DFT results

When PdPb₂ (space group I4/mcm) (-3% uniaxial strain along [001]) is calculated with DFT (PBE), the computed band gap is 0.00 eV. In experiments on unstrained PdPb2 (I4/mcm), the band gap is 0 eV (a metal, no gap).
When Fe5Co3Pd2 (space group P4/mmm) is calculated with DFT (PBEsol), the computed band gap is 0.00 eV.
We ran rSCAN on HfWCSi (space group R3m) (-3% biaxial strain in the (0001) plane) and found that its computed band gap is 0.00 eV.
We ran hybrid DFT (HSE06) on LiAu₂SbI₆ (space group P4/m) (remark: doubtful: the step to a band edge, which was taken from another method's bands, may not hold here) and found that its computed band gap is 1.07 eV.